DFT results

* RbY2TlS4 (P-6m2): HSE (remark: doubtful) mean electron mass 1.69 m_e
* manganese hafnium oxide MnHfO3 (R-3): r²SCAN (remark: doubtful) hole mass (harmonic mean over directions) 4.200 m_e
* NiSn (P63/mmc), +1.5% uniaxial strain along [0001]: OFR2 volume 17 Å³/atom; vs experimental value: unstrained NiSn (P63/mmc): volume = 18.18 Å³/atom (diffraction)
* intermetallic Ta4Mo3Pt (Pmmm): SCAN+rVV10 volume 16 Å³/atom
* W3Al4 (I4/mmm): r²SCAN bulk modulus 180 GPa
* intermetallic Sc2HfZn6 (P6/mmm): GGA-PBEsol density of states within about 0.2 eV of the Fermi level 0.716 states/eV per atom, shear modulus (Hill average) 65.23 GPa, Young's modulus (Hill average) 160.3 GPa, elastic constant C11 211.1 GPa, elastic constant C12 50.16 GPa, elastic constant C13 61.32 GPa
* intermetallic Ta3Nb5 (P4/mmm): PET-MAD-S 1.6 (machine-learned potential) volume 18 Å³/atom
* ZrMoGe2Si2 (C2/m): r²SCAN volume 16 Å³/atom
* intermetallic Fe3Cu4Ga (P4/mmm), same cell size and shape as Fe3Co4Ga: r²SCAN (remark: without LO-TO splitting) top optical phonon 307 cm-1
* orthorhombic Sb2Se3, -3% equibiaxial strain in (100): PET-OMat-S+D3(BJ) (machine-learned potential) (remark: without LO-TO splitting) top optical phonon 215 cm-1; vs experimental value: Sb2Se3 (Pnma): highest zone-centre phonon = 213 cm⁻¹ (at 300 K, by Raman spectroscopy, on a single crystal)
* intermetallic Cd4Cu (I4/mmm): GGA-PBEsol density of states within about 0.2 eV of the Fermi level 0.342 states/eV per atom, elastic constant C11 71.41 GPa, elastic constant C12 75.82 GPa, elastic constant C13 64.52 GPa, elastic constant C33 69.63 GPa, elastic constant C44 -13.22 GPa
* chalcopyrite AgAlSe2 (I-42d): LDA (remark: doubtful: it includes the strain energy of another functional's geometry) energy relative to the P-4m2 structure -35.89 meV/atom
* Mg2Si3GeO10 (P-1): HSE calculated band gap 6.2 eV
* Ta2SiC (Immm): HISS volume 14 Å³/atom
* hafnium molybdenum germanide HfMoGe (Pnma), ε_biax = +1% in the (010) plane, all other strains zero: r²SCAN lowest optical phonon at the zone centre (negative if imaginary) 82.11 cm⁻¹
* Zn2SnSiP4 (I-4): r²SCAN volume 21 Å³/atom
* CaCdO2 (P4/mmm): r²SCAN volume 13 Å³/atom
* SiC (Imm2), +1.6% biaxial strain in the (100) plane: HSE calculated smallest direct gap 2.639 eV; vs experimental value: unstrained SiC (3C, F-43m): smallest direct gap = 6.0 eV (298 K)
* CSi3 (Cm): GGA-PBEsol energy of formation 0.1 eV/atom
* cadmium mercury zinc selenide Cd2Hg2ZnSe5 (R3m), -1.2% equibiaxial strain in (10-10): r²SCAN lowest optical phonon at the zone centre (negative if imaginary) 15.58 cm⁻¹
* magnesium lanthanum tantalum selenide Mg2LaTaSe6 (R-3): PET-OMat-S (machine-learned potential) bulk modulus 50 GPa
* MgAgInTe3 (Cm): optPBE-vdW bulk modulus 35 GPa
* NaIrF6 (R-3), -1.5% uniaxial strain along [1-100]: GGA-PBEsol density of states within about 0.2 eV of the Fermi level 0.956 states/eV per atom, spin polarisation near the Fermi level -100 %, largest spin moment on one atom 0.994 μB, energy relative to the unstrained cell 0.006 meV/atom, uniaxial stress, positive in tension -0.085 GPa
* intermetallic LiVCoAl (F-43m), +1.2% equibiaxial strain in (001): vdW-DF-cx volume 12 Å³/atom
* cesium tin hydride CsSnH (P2_1/m): PBEsol+SOC calculated band gap 0.5 eV
* Ta3Cu2Al3 (P3m1): HSE density of states within about 0.2 eV of the Fermi level 0.318 states/eV per atom
* NbSiSe (P4/nmm): optB88-vdW density of states within about 0.4 eV of the Fermi level 0.449 states/eV per atom
* intermetallic Hf2CuPd (Fm-3m): GGA-PBEsol bulk modulus 154 GPa
* Na2Al2SeS3 (P1): MS2 hole mass (harmonic mean over directions) 1.930 m_e
* intermetallic LaFe2 (Fd-3m): HSE calculated band gap 0.0 eV
* sodium zirconium fluoride Na2ZrF6 (P-31m): GGA-PBEsol volume 14 Å³/atom; vs experimental value: Na2ZrF6 (P21/c): volume = 13.34 Å³/atom (diffraction)
* HgAsOSe (C2): LDA mean electron mass 0.66 m_e